formula  symmetry  case  method  volume [Å³/atom]  observed
Bi<sub>2</sub>AlGa  P-4m2, #115  ε_[001] = +2%, uniaxial  r2SCAN meta-GGA  32  -
SnFe<sub>4</sub>Ti<sub>2</sub>C  P4/mmm, #123  -1.2% equibiaxial strain in (100)  r2SCAN meta-GGA  11  -
ZrHfCN  R3m, #160  +1% equibiaxial strain in (0001)  DFT (PBE)  13  -
TiFe<sub>2</sub>BaO<sub>6</sub>  R3, #146  -  SevenNet-0 (machine-learned potential)  12  -
Sb  Im-3m  -  DFT-LDA  26  Sb (R-3m): volume = 29.96 Å³/atom (4 K, diffraction)
RbOH  Cmcm, #63  -  r2SCAN meta-GGA  17  -
In<sub>4</sub>NP<sub>3</sub>  R3m, #160  ε_[1-100] = -2%, uniaxial  MACE-MPA-0+D3(BJ) (machine-learned potential)  23  -
CoErKS<sub>3</sub>  Cmcm, #63  -  DFT (PBE)  24  -